Computed values

1. Ti₂BaO₅ (C2/m, No. 12): DFT (PBEsol) atomic volume 12.5 Å³ per atom; vs measured: volume 12.68 Å³/atom (diffraction)
2. Sn₂Ta₂S₇Se (P3m1, No. 156), pressure: 0.5 GPa: r²SCAN+D3(BJ) atomic volume 21.2 Å³ per atom
3. NbCu₃O₄ (I-42m, No. 121): DFT (PBEsol) atomic volume 12.1 Å³ per atom
4. Zn₃Mg₃Ni₄Sr₂ (P2/m, No. 10): DFT (PBEsol) atomic volume 17.9 Å³ per atom
5. ramsdellite TiO₂ (Pnma, No. 62): HSE06 hybrid DFT atomic volume 11.4 Å³ per atom; vs measured: volume 11.43 Å³/atom (diffraction)
6. C₈H₈Fe₂N₈O₄S₂ (P-1, No. 2), pressure: 0.5 GPa: r²SCAN+D3(BJ) atomic volume 11.6 Å³ per atom; vs measured: C8H8Fe2N8O4S2 (P-1) at ambient pressure: volume 12.20 Å³/atom (183 K, diffraction)
7. TiHfPb₂O₆ (P4/mmm, No. 123): MACE-MPA-0 (machine-learned potential) atomic volume 13.5 Å³ per atom
8. Ni₆CrTi (Pmm2, No. 25): DFT (PBEsol) atomic volume 10.9 Å³ per atom
9. PbBeZn2S4 (P3m1): PET-OMat-S+D3(BJ) (machine-learned potential) atomic volume 20.6 Å³ per atom
10. Cu₃K₂RbP₂ (R-3m, No. 166): PBE0 atomic volume 24.4 Å³ per atom
11. Al₆MoNb (P4/mmm, No. 123), -1.5% uniaxial strain parallel to [001]: HSE06 hybrid DFT atomic volume 15.1 Å³ per atom
12. IrMoTaMn (F-43m, No. 216): DFT (PBEsol) atomic volume 14.8 Å³ per atom
13. Cu2BiMnSe4 (I-42m): r2SCAN meta-GGA atomic volume 24.7 Å³ per atom
14. Sc₂N (P6₃mc, No. 186): DFT (PBEsol) atomic volume 15.7 Å³ per atom
15. Ir₂MoIn (P4/mmm, No. 123): TM atomic volume 15.6 Å³ per atom
16. GaPdCr₆ (Pm-3, No. 200): r2SCAN meta-GGA atomic volume 12.0 Å³ per atom
17. BiAgPdBaSb (Pma2, No. 28), pressure: 4.5 GPa: PET-OMat-S (machine-learned potential) atomic volume 25.5 Å³ per atom
18. Hf₃GeO (Cmcm, No. 63), -1.2% uniaxial strain parallel to [100]: r2SCAN meta-GGA atomic volume 15.9 Å³ per atom
19. CuTiB (P-3m1, No. 164): DFT (PBEsol) atomic volume 11.4 Å³ per atom
20. PbCuH₆ (R-3m, No. 166): r2SCAN meta-GGA atomic volume 9.1 Å³ per atom
21. MnCuIn₂S₄ (Amm2, No. 38): DFT (PBEsol) atomic volume 21.8 Å³ per atom
22. ZrHfCu₄Se₆ (Pm, No. 6): rev-vdW-DF2 atomic volume 21.5 Å³ per atom
23. InAu₂Zr₃ (P4/mmm, No. 123), +2% uniaxial strain parallel to [001]: r2SCAN meta-GGA atomic volume 20.4 Å³ per atom
24. TiNi4Al5 (P4/mmm), -1% biaxial strain in the (001) plane: TPSS atomic volume 12.5 Å³ per atom
25. C18H4Cl4As4S4 (P-1): rVV10 atomic volume 15.9 Å³ per atom
26. Bi₂NaLiTe₄ (Imma, No. 74), Imma ordering, 46% unlike pairs: SevenNet-l3i5 (machine-learned potential) atomic volume 31.9 Å³ per atom
27. Ru₂Sr₃O₇ (I4/mmm, No. 139), biaxially strained by -2% in the (110) plane: MACE-MPA-0 (machine-learned potential) atomic volume 13.2 Å³ per atom; vs measured: unstrained Ru2Sr3O7 (I4/mmm): volume 12.96 Å³/atom (diffraction)
28. Ni3N (P6322): HSE06 hybrid DFT atomic volume 9.6 Å³ per atom
29. SnZrAg₂Y₂S₈ (C2/m, No. 12): HSE06 hybrid DFT atomic volume 23.8 Å³ per atom
30. IrIn₃O (R-3c, No. 167): SevenNet-0 (machine-learned potential) atomic volume 18.0 Å³ per atom
31. Hg₂Mg₂Sr (I4/mmm, No. 139): HISS atomic volume 27.0 Å³ per atom
32. Pd9NiCu2 (P4/mmm): DFT (PBEsol) atomic volume 13.7 Å³ per atom